Calculated properties

GaIn3P4 (space group #215), uniaxial strain ∥ [110]: -1%; MACE-MPA-0+D3(BJ) (machine-learned potential) (remark: without LO-TO splitting); highest-frequency Γ mode without LO–TO splitting 331 cm-1
FeMnSb (space group #189), same cell size and shape as MnFeAs; AM05; net spin moment 1.4 μB per atom
fluorite-type stannic oxide; PBE (remark: doubtful); electronic DOS in a window of about ±0.2 eV centered on the Fermi energy 0.014 states/eV per atom
SnGeSe4 (space group #82), biaxially strained by +1.5% in the (001) plane; PBE; ε(0) 10
YInN2 (space group P-4m2); PBEsol; electron effective mass m* 0.21 m_e
Co2CaNaF7 (space group #74); PBE+U; net spin moment 0.0 μB per atom
Al2BiTiO6 (space group #123); r2SCAN; electronic DOS in a window of about ±0.2 eV centered on the Fermi energy 0.135 states/eV per atom; spin polarization ratio near the Fermi energy 100 %; maximum site-projected spin moment 1.069 μ_B
ZrTiN2O (space group Cm); PBEsol; calculated minimum vertical band gap 1.469 eV
SnInAu2Sb2 (space group #160), uniaxial strain ∥ [0001]: +1.5%; LDA; electronic DOS in a window of about ±0.2 eV centered on the Fermi energy 0.458 states/eV per atom
silicon dioxide (space group #180), biaxially strained by +2% in the (11-20) plane; non-SCC DFTB (tight binding); V/N 13 Å3/atom [experiment: unstrained SiO2 (P6222): volume = 13.23 Å³/atom (diffraction)]
AlGa2InSb4 (space group #160), biaxially strained by +3% in the (0001) plane; PBEsol; V/N 32 Å3/atom
B2NAs (space group #187); HSE06@PBE; calculated minimum vertical band gap 0.783 eV
GeSn2N4 (space group #6), pressurized to 6 GPa; PBEsol (remark: doubtful); hole eff. mass (directional harmonic avg.) 1.690 m_e
NbTaN (space group #156); PBE; (ρλ)_ab 10.66 10⁻¹⁶ Ω m²; c-axis resistivity–mean free path product 9.489 10⁻¹⁶ Ω m²
BiCu4As3S4 (space group #6), biaxially strained by +1.6% in the (001) plane; SevenNet-l3i5 (machine-learned potential); E_strained − E_unstrained 2.644 meV/atom; mean biaxial stress (tension positive) 1.265 GPa
HgInS (space group #123); r2SCAN (remark: doubtful); electronic DOS in a window of about ±0.4 eV centered on the Fermi energy 0.388 states/eV per atom
Sn2RbCsI6 (space group #123); PBE; V/N 50 Å3/atom
TaTiGe2Si2 (space group #22); r2SCAN; electronic DOS in a window of about ±0.2 eV centered on the Fermi energy 0.270 states/eV per atom
YGa2AlN4 (space group Pm), +1.6% uniaxial strain along [100]; PET-OMat-S (machine-learned potential); E_strained − E_unstrained 1.772 meV/atom; stress along the uniaxial loading direction (positive for tension) 2.754 GPa
AlIn7P6Sb2 (space group #6); r2SCAN; formation enthalpy -0.3 eV/atom
ZnCdS2 (space group #26); PBE; unit-cell parameter a 3.996 angstrom; b lattice parameter 6.997 angstrom; cell length c 6.579 angstrom; theoretical density 4.368 g cm⁻³; average distance from each atom to its closest neighbor 2.411 angstrom
Bi2Pt2YGd (space group #160); HSE06; calculated band gap E_g 0.0 eV
Pd2Te2SeS (space group #6); PW91 (remark: doubtful: it includes the strain energy of another functional's geometry); formation enthalpy -0.3 eV/atom
AlY2ScO6 (space group #146); PBE (remark: doubtful); electron effective mass m* 1.76 m_e